Simulation summary

* BaSrZr2O6 [P4/mmm]: r²SCAN0 calculated band gap 5.91 eV
* alpha-LiFeO2-type LiInO2, +3% biaxial strain in the (001) plane: WC m_e* 0.31 m0
* Ta2MnFe [P4/mmm]: PET-OMat-S (machine-learned potential) (remark: without LO-TO splitting) ω_max(Γ) 254 1/cm
* MgZn2Se3 [P3m1]: r2SCAN bulk modulus K 59 GPa
* NbN [Fm-3m]: PBE C44 84.12 GPa, Poisson's ratio (Hill) 0.309, speed of sound (longitudinal, polycrystalline) 7.711 km/s, transverse elastic wave velocity in the polycrystal 4.051 km/s, elastic-constant Debye temperature T_D 610.5 K; vs measured: C44 117 GPa (295 K, neutron scattering), Poisson's ratio 0.26 (sound velocity), Debye temperature 363 K (calorimetric, heat capacity); NbN (hexagonal epsilon-NbN, P63/mmc): longitudinal speed of sound 8.77 km/s (ceramic, 300 K, ultrasonic interferometry), transverse speed of sound 4.91 km/s (ceramic, 300 K, ultrasonic interferometry)
* zinc blende CdTe, -0.8% uniaxial strain along [001]: Stillinger-Weber (force field) average volume per atom 34.3 Å3/atom; vs measured: unstrained CdTe (F-43m): volume 34.01 Å³/atom (diffraction)
* Zn2SnGeO6 [R3]: MACE-MPA-0 (machine-learned potential) average volume per atom 11.1 Å3/atom
* β-Nb2N: SevenNet-0 (machine-learned potential) average volume per atom 13.8 Å3/atom
* Ti4AgCu3 [Amm2], +2% biaxial strain in the (001) plane: PBE electronic density of states near the Fermi level (within about 0.2 eV) 0.628 states/eV per atom, strain energy 6.139 meV/atom, mean in-plane stress σ_∥ (positive = tensile) 3.114 GPa
* cubic perovskite CsCdBr3: LDA average volume per atom 32.0 Å3/atom; vs measured: volume 30.28 Å³/atom (diffraction)
* Pt2CuAl [P4/mmm], -1.5% uniaxial strain along [110]: PBE electronic density of states near the Fermi level (within about 0.2 eV) 0.206 states/eV per atom, mean Fermi velocity ⟨v_F⟩ 5.652 10⁵ m/s, strain energy 2.438 meV/atom, uniaxial stress (tension positive) -3.693 GPa
* WTi3Si4 [Pmm2]: PET-MAD-S 1.6 (machine-learned potential) (remark: without LO-TO splitting) ω_max(Γ) 430 1/cm
* ZrNbPt2 [Amm2]: rSCAN (remark: doubtful: it includes the strain energy of another functional's geometry) heat of formation -0.82 eV atom⁻¹
* L12 TaRh3 [Pm-3m]: r2SCAN bulk modulus K 286 GPa
* Ti2Al3C4 [P63/mmc], +0.5% biaxial strain in the (11-20) plane: PBE lattice parameter a 3.265 angstrom, unit-cell edge length c 21.44 angstrom, ρ 3.785 g/cm^3, mean distance to the closest neighbouring atom 2.049 angstrom, shortest center-to-vertex distance in the Al coordination polyhedron 1.881 angstrom, distance from Al to its farthest first-shell neighbor 2.058 angstrom
* InW3 [Fm-3m]: revPBE electronic density of states near the Fermi level (within about 0.2 eV) 0.760 states/eV per atom, mean Fermi velocity ⟨v_F⟩ 4.032 10⁵ m/s
* Hf2ZrTiN4 [P2/m], +2% biaxial strain in the (100) plane, other dimensions held: PBEsol electronic density of states near the Fermi level (within about 0.2 eV) 0.369 states/eV per atom, mean in-plane stress σ_∥ (positive = tensile) 11.94 GPa
* tetragonal ZrO2, +3.6% uniaxial strain along [110], other dimensions held: PBEsol m_e* 0.73 m0
* MnZnSb2O7 [C2], -1.6% uniaxial strain along [010]: PBE net magnetization 0.45 μ_B/atom
* SnSb [P4/mmm], +1.5% uniaxial strain along [110], other dimensions held: PBEsol calculated band gap 0.00 eV; vs measured: unstrained SnSb (alloy, R-3m): band gap 0 eV (metallic, no gap)
* Si2GeO6 [C2], +0.75% uniaxial strain along [100]: GLLB-SC m_e* 0.60 m0
* MnAuSb [F-43m]: PBE (remark: not the ground state) ρ 9.269 g/cm^3, mean distance to the closest neighbouring atom 2.791 angstrom, lattice parameter a 6.445 angstrom, ⟨d⟩ from the Au site to its 8 NNs 2.791 angstrom; vs measured: a = 6.379 Å
* LiFeP [P4/nmm], +3% uniaxial strain along [001]: r2SCAN lattice parameter a 3.655 angstrom, unit-cell edge length c 6.018 angstrom, ρ 3.872 g/cm^3, mean distance to the closest neighbouring atom 2.370 angstrom, shortest center-to-vertex distance in the Li coordination polyhedron 2.726 angstrom, distance from Li to its farthest first-shell neighbor 2.767 angstrom; vs measured: unstrained LiFeP (anti-PbFCl structure, P4/nmm): a = 3.692, c = 6.031 Å
* Zn3S2Se [P3m1], at 6 GPa: PBE m_e* 0.17 m0